* Zn2FeV3O8 [R-3m]: r2SCAN+U electron mass (in the ab plane) 7.0 m_e, electron mass (along c) 5.6 m_e
* CuNi2(PO4)2 [P-1]: r2SCAN+U electron mass (at 12° from b) 5.7 m_e, electron mass (at 13° from the normal to the bc plane) 13 m_e
* Tl2Ti2O5 [C2/m]: DFT-r2SCAN electron mass (along b) 0.46 m_e, electron mass (at 15° from c) 0.55 m_e, electron mass (at 15° from the normal to the bc plane) 0.76 m_e
* CuCrZrS4 [Cm]: DFT-r2SCAN electron mass (along b) 0.29 m_e, electron mass (at 19° from a) 1.3 m_e, electron mass (at 19° from the normal to the ab plane) 12 m_e
* (H3O)C2O2Cl2F·5H2O [P-1]: r2SCAN+rVV10 electron mass (at 8° from c) 3.6 m_e, electron mass (at 21° from the normal to the bc plane) 11 m_e, electron mass (at 6° from the normal to the ac plane) 32 m_e
* V2O2(OH)3 [Cm]: r2SCAN+U+rVV10 electron mass (along b) 3.0 m_e, electron mass (at 17° from [101]) 17 m_e
* C13H10Cl2N2PdS [P-1]: r2SCAN+rVV10 electron mass (at 27° from a) 14 m_e, electron mass (at 4° from [101]) 44 m_e
* Ti(SeO3)2 [R3]: r2SCAN+rVV10 electron mass (in the ab plane) 5.3 m_e, electron mass (along c) 4.6 m_e
* Tl3PaV2Se6 [C2/m]: r2SCAN+rVV10 electron mass (at 8° from c) 0.67 m_e, electron mass (at 8° from the normal to the bc plane) 0.98 m_e, electron mass (along b) 1.3 m_e
* Rb2CaCeS4 [P2/m]: r2SCAN+rVV10 electron mass (along b) 12 m_e
* KTlGeSe3 [C2/m]: r2SCAN+rVV10 electron mass (along b) 0.57 m_e, electron mass (at 10° from [10−1]) 1.2 m_e, electron mass (at 10° from [101]) 2.6 m_e
* CH7N7O4 [Pc]: r2SCAN+rVV10 electron mass (along b) 11 m_e, electron mass (at 16° from the normal to the bc plane) 29 m_e, electron mass (at 16° from c) 40 m_e
* Li5SbSe4 [Immm]: DFT-r2SCAN electron mass (along a) 0.19 m_e, electron mass (along b) 0.55 m_e, electron mass (along c) 1.9 m_e
* La2MgNiO6 [R-3]: r2SCAN+U electron mass (in the ab plane) 1.5 m_e, electron mass (along c) 1.3 m_e
* FrTiI3 [C2/m]: r2SCAN+U+rVV10 electron mass (at 4° from [10−1]) 13 m_e, electron mass (at 21° from the normal to the ab plane) 16 m_e, electron mass (along b) 27 m_e
* Eu2H3Cl [P-3m1]: DFT-r2SCAN electron mass (in the ab plane) 0.74 m_e, electron mass (along c) 0.49 m_e
* C8H16Br4S4Sn [Cmcm]: r2SCAN+rVV10 electron mass (along c) 1.1 m_e, electron mass (along b) 1.4 m_e, electron mass (along a) 1.6 m_e
* RbNaCa2Nb4O13 [P4/mmm]: DFT-r2SCAN electron mass (in the ab plane) 0.31 m_e
* potassium isocyanate [R3m]: DFT-r2SCAN electron mass (in the ab plane) 0.61 m_e, electron mass (along c) 0.83 m_e
* CaBi6V4O20 [P-1]: DFT-r2SCAN electron mass (at 11° from [10−1]) 2.0 m_e, electron mass (at 27° from [111]) 4.8 m_e, electron mass (at 12° from [1−11]) 5.4 m_e
* Cu(HSeO3)2·2H2O [P21/c]: r2SCAN+rVV10 electron mass (along c) 20 m_e
* BaMgSnTe3 [P21/m]: r2SCAN+rVV10 electron mass (along b) 0.28 m_e, electron mass (at 2° from a) 0.85 m_e, electron mass (at 2° from the normal to the ab plane) 2.3 m_e
* type-V clathrate Si [P63/mmc]: DFT-r2SCAN electron mass (in the ab plane) 0.98 m_e, electron mass (along c) 0.73 m_e; vs experimental value: Si (Fd-3m): electron mass 0.26 mₑ (a conductivity mass); Si (phase not stated): electron mass 0.19 m_e (light electrons (smaller of two masses))
* Ag2MgSnS4 [P-42m]: DFT-r2SCAN electron mass (in the ab plane) 0.21 m_e, electron mass (along c) 0.28 m_e
* NiS2O6 [R3]: r2SCAN+U+rVV10 electron mass (in the ab plane) 20 m_e
* C12H12O4 [P21]: r2SCAN+rVV10 electron mass (at 19° from c) 2.1 m_e, electron mass (along b) 11 m_e, electron mass (at 19° from the normal to the bc plane) 11 m_e
* FrMgAlF6 [Imma]: DFT-r2SCAN electron mass (along b) 0.44 m_e, electron mass (along a) 0.45 m_e, electron mass (along c) 0.45 m_e
* aluminium selenide [Cc]: r2SCAN+rVV10 electron mass (along [101]) 0.27 m_e, electron mass (along b) 0.48 m_e, electron mass (along [10−1]) 0.58 m_e
* C18H16N2PtS2 [Cc]: r2SCAN+rVV10 electron mass (at 5° from [10−1]) 9.6 m_e, electron mass (at 8° from [101]) 26 m_e
* Mg2PtO4 [Imma]: DFT-r2SCAN electron mass (along b) 0.62 m_e, electron mass (along a) 0.84 m_e, electron mass (along c) 1.0 m_e
* CsGeB3O7 [Pna21]: DFT-r2SCAN electron mass (along a) 0.50 m_e, electron mass (along b) 0.62 m_e, electron mass (along c) 0.67 m_e
* Cs2SiS3 [C2/m]: r2SCAN+rVV10 electron mass (at 18° from [101]) 0.83 m_e, electron mass (along b) 2.4 m_e, electron mass (at 4° from [10−1]) 2.9 m_e